Simulation summary

NiCrSTe (P3m1) by SevenNet-l3i5 (machine-learned potential) (remark: doubtful: it relaxed to a cell whose proportions differ from the given one's by over 8%) => volume 17.6 Å3/atom
MnSbS$_{3}$ (R$\bar{3}$), biaxially strained by -0.8% in the (0001) plane by hybrid DFT (HSE06) => computed band gap 0.43 eV
Nb$_{2}$TaK$_{3}$O$_{9}$ (Cmmm), biaxially strained by -0.8% in the (001) plane by DFT-PBEsol => strain energy 2.720 meV atom⁻¹, mean in-plane stress σ$_{∥}$ (positive = tensile) -4.012 GPa
MnSeTe (P21/c), +2.4% uniaxial strain along [001] by DFT-PBE => magnetic moment 0.34 μB per atom
Fe$_{2}$TaSc (Fm$\bar{3}$m), in the TiTaFe$_{2}$ lattice by DFT-PBEsol => max. atomic spin moment m$_{s}$ 0.000 μB, Poisson's ratio (Voigt–Reuss–Hill average) 0.313, v$_{L}$ (polycrystal) 6.022 km/s, speed of sound (shear waves, polycrystal) 3.142 km/s, Debye temperature from elastic constants 443.5 K
Sc2Co17B3 (R-3m) by DFT-PBE => max. atomic spin moment m$_{s}$ 1.680 μB
NiPd$_{2}$CoFe$_{2}$ (Amm2) by PET-OMat-S (machine-learned potential) => formation energy -0.03 eV/atom
ordered Cd$_{0.5}$Zn$_{0.5}$O (P6$_{3}$mc) by DFT-PBE => formation energy -1.17 eV/atom
VMoC$_{2}$ (Pmma), biaxially strained by +1.5% in the (010) plane by PET-MAD-S 1.6 (machine-learned potential) => strain energy 9.027 meV atom⁻¹, mean in-plane stress σ$_{∥}$ (positive = tensile) 9.531 GPa
TiSiC$_{2}$ (P6$_{3}$mc), shear strain of +1.12% between the [1$\bar{1}$00] and [0001] directions by DFT-PBE => hole effective mass (harmonic mean over directions) 0.597 m0, strain energy 0.252 meV atom⁻¹, stress in shear 0.606 GPa
CuAl7 (C2/m), -3.6% biaxial strain in the (001) plane, other dimensions held by DFT (r2SCAN) (remark: doubtful) => strain energy 32.22 meV atom⁻¹
W4S3Se5 (P3m1), P3m1 order with 30% unlike pairs by DFT-PBE (remark: doubtful: it includes the strain energy of another functional's geometry) => formation energy -0.65 eV/atom
Cr$_{4}$LaC$_{4}$ (P4$_{2}$/n) by DFT-PBE => volume 10.8 Å3/atom
ordered Ge$_{1.5}$Sn$_{1.5}$N$_{4}$ (R$\bar{3}$m), biaxially strained by +1% in the (11$\bar{2}$0) plane by DFT-PBEsol => unit cell dimension a 6.160 Å, cell parameter along the c axis 15.11 Å, crystallographic density D$_{x}$ 6.934 g/cm^3, mean nearest-neighbour (NN) spacing 1.987 Å, smallest first-neighbour distance of nitrogen 1.891 Å, first-shell N bond distance (max.) 2.176 Å
copper peroxide (Cmcm) by PBE+D3(BJ) => volume 9.4 Å3/atom; vs experiment: CuO2 (Fmmm): volume 18.93 Å³/atom (diffraction)
CuPt2Al (P3m1), at 10 GPa by DFT (r2SCAN) => DOS within ~0.2 eV of E$_{F}$ 0.416 states/eV per atom, avg. Fermi velocity v$_{F}$ 6.145 10⁵ m/s